Calculated properties

compound  symmetry  functional  result  observed
MoGeSi  Pmn2₁  PET-OMat-S (machine-learned potential)  G_VRH 108.3 GPa; Hill-averaged Young's modulus 266.6 GPa  -
ordered Cd₀.₈Zn₀.₂Se  Cm  Stillinger-Weber (force field)  G_VRH 30.96 GPa; Hill-averaged Young's modulus 78.46 GPa; max. Γ phonon freq. (computed cell) 304.8 1/cm; polycrystalline Poisson's ratio ν (Hill average) 0.267; isotropic aggregate VP 4.143 km/s; S-wave velocity of the polycrystalline material 2.336 km/s  -
ordered InP₀.₄As₀.₆  R3m  PET-MAD-S 1.6 (machine-learned potential)  G_VRH 26.01 GPa; Hill-averaged Young's modulus 68.08 GPa; elastic constant C11 100.1 GPa; elastic constant C12 41.74 GPa; elastic constant C13 35.52 GPa; elastic constant C33 108.0 GPa  -
ordered Sn₀.₅Ge₀.₅Bi₂Te₄  Cm  PET-OMat-S+D3(BJ) (machine-learned potential)  G_VRH 17.20 GPa; Hill-averaged Young's modulus 45.48 GPa; polycrystalline Poisson's ratio ν (Hill average) 0.322  -
FeCoNi  Imm2  MACE-MPA-0 (machine-learned potential)  G_VRH 72.20 GPa; Hill-averaged Young's modulus 190.0 GPa  FeCoNi (alloy, Fm-3m): Young's modulus = 174 GPa (isotropic average from single-crystal sound velocities); FeCoNi (fcc, Fm-3m): shear modulus = 62.1 GPa
AlCdTi₄C₂  P6̄m2  PET-OMat-S (machine-learned potential)  G_VRH 78.56 GPa; Hill-averaged Young's modulus 194.3 GPa; elastic constant C11 267.6 GPa; elastic constant C12 73.11 GPa; elastic constant C13 46.12 GPa; elastic constant C33 246.2 GPa  -
Mg3I5Cl  P31m  rev-vdW-DF2  G_VRH 9.85 GPa; Hill-averaged Young's modulus 24.87 GPa; max. Γ phonon freq. (computed cell) 272.6 1/cm; E_mix (ref. MgI₂ and MgCl₂, both P3̄m1) 20.49 meV/atom; polycrystalline Poisson's ratio ν (Hill average) 0.262  -
ordered In₀.₇₅Ga₀.₂₅Te₀.₂₅Se₀.₇₅  P3m1  SevenNet-l3i5+D3(BJ) (machine-learned potential)  G_VRH 9.70 GPa; Hill-averaged Young's modulus 25.61 GPa; elastic constant C11 50.36 GPa; elastic constant C12 25.14 GPa; elastic constant C13 10.73 GPa; elastic constant C33 31.12 GPa  -